{"formula": "barium palladium gallium silicide (BaPdGaSi₂)", "sg": "I4mm", "xc": "GGA-PBEsol", "bulk elastic modulus [GPa]": 81}
{"formula": "Ga3InS6", "sg": "R3", "xc": "GGA-PBEsol", "lowest zone-center optical phonon frequency (negative if imaginary) [cm^-1]": 69.94}
{"formula": "AlBP₂", "sg": "P3m1", "case": "+0.5% uniaxial strain parallel to [11̄00]", "xc": "r²SCAN", "lowest zone-center optical phonon frequency (negative if imaginary) [cm^-1]": 138.2, "average lattice thermal conductivity at 300 K [W/m-K]": 55.49, "κ_L perpendicular to c at 300 K [W/m-K]": 56.00, "lattice thermal conductivity κ_L along c at 300 K [W/m-K]": 54.46, "direction-averaged lattice contribution to the thermal conductivity at 300 K with every element isotopically pure [W/m-K]": 56.24}
{"formula": "YScCu2O4", "sg": "P-3m1", "xc": "r²SCAN", "effective mass of electrons [m₀]": 0.94}
{"formula": "Cd₂Hg₄STe₅", "sg": "P3m1", "case": "[11̄00] axis strained by +1.5%, remaining dimensions unchanged", "xc": "HSE", "calculated energy gap [eV]": 0.00}
{"formula": "HfTiRuPtSb2", "sg": "Cc", "xc": "SevenNet-l3i5 (machine-learned potential)", "formation energy [eV atom⁻¹]": -0.77}
{"formula": "Y-Ag-Zn compound YAg₂Zn₂", "sg": "I4/mmm", "case": "biaxial ε_∥ = +1.2%, (110) plane", "xc": "r²SCAN", "lowest zone-center optical phonon frequency (negative if imaginary) [cm^-1]": 89.73}
{"formula": "ordered Ta₀.₅Nb₀.₅C", "sg": "Pmmn", "xc": "MACE-MPA-0 (machine-learned potential)", "atomic volume [Å3/atom]": 11.3}
{"formula": "CdZnPbO4", "sg": "Imma", "xc": "optB88-vdW", "remark": "doubtful: it includes the strain energy of another functional's geometry", "formation energy [eV atom⁻¹]": -1.34}
{"formula": "wolframite indium tantalate", "sg": "P2/c", "case": "-1% uniaxial strain parallel to [010]", "xc": "r²SCAN", "lowest zone-center optical phonon frequency (negative if imaginary) [cm^-1]": 108.9, "mean high-frequency relative permittivity": 4.498, "direction-averaged n(0)": 2.121}
{"formula": "Cs2NaTaSe4", "sg": "I-42m", "xc": "GGA-PBEsol", "calculated minimum vertical band gap [eV]": 2.026}
{"formula": "LiCuGa2Se2S2", "sg": "C2", "xc": "r2SCAN+rVV10", "effective mass of electrons [m₀]": 0.20}
{"formula": "SnCdSe2", "sg": "P63mc", "case": "on the lattice of SnZnSe2", "xc": "r²SCAN", "remark": "doubtful: the gap is so narrow that the bands may be crossed or inverted", "calculated minimum vertical band gap [eV]": 0.115}
{"formula": "Tl₃AsO₄ (thallium(I) arsenate)", "sg": "P6₃", "xc": "SevenNet-0 (machine-learned potential)", "formation energy [eV atom⁻¹]": -1.11}
{"formula": "ordered Mg₀.₄Cd₀.₄Hg₀.₂Te", "sg": "R3m", "case": "at p = 4.5 GPa", "xc": "HSE", "calculated energy gap [eV]": 1.58}
{"formula": "CuAlS₂ (copper aluminum disulfide)", "sg": "R3̄m", "xc": "AFQMC", "atomisation energy per atom [eV atom⁻¹]": 4.237}
{"formula": "ordered In₀.₈Al₀.₂As", "sg": "I4̄m2", "xc": "PET-OMAD-S (machine-learned potential)", "formation energy [eV atom⁻¹]": -0.24}
{"formula": "Cd4PbSTe4", "sg": "R3m", "xc": "r²SCAN", "formation energy [eV atom⁻¹]": -0.51}
{"formula": "cubic double perovskite strontium aluminum tantalate", "case": "biaxial ε_∥ = +1%, (110) plane", "xc": "GGA-PBEsol", "remark": "without LO-TO splitting", "top zone-centre optical mode [cm^-1]": 842}
{"formula": "L10 FeNi", "experiment": "FeNi (alloy, Fm-3m): saturation moment per atom 1.64 μB (magnetic induction)", "xc": "DFT-LDA", "magnetization M [μB per atom]": 1.44}
{"formula": "Sc4S2TeSeH4", "sg": "C2/m", "xc": "GGA-PBEsol", "lowest zone-center optical phonon frequency (negative if imaginary) [cm^-1]": 117.5}
{"formula": "ordered BaMgSe₀.₅S₁.₅", "sg": "Pmm2", "xc": "PET-MAD-S 1.6 (machine-learned potential)", "transverse wave speed c_T in a polycrystalline solid [km s⁻¹]": 2.602, "elastic Debye temperature θ_D [K]": 290.1}
{"formula": "ordered GeS₀.₅Te₀.₅", "sg": "Cm", "case": "biaxial ε_∥ = +0.5%, (001) plane", "xc": "PET-MAD-S 1.6 (machine-learned potential)", "remark": "doubtful: it relaxed to a cell whose proportions differ from the given one's by over 8%", "ΔE vs. the undeformed cell [meV atom⁻¹]": 0.202, "average of the two in-plane principal stresses (tension taken as positive) [GPa]": 0.233}
{"formula": "Ag-Cd-Ga compound AgCd₂Ga", "sg": "R3m", "case": "with the lattice vectors of AgZn₂Ga", "xc": "r²SCAN", "lowest zone-center optical phonon frequency (negative if imaginary) [cm^-1]": 76.95}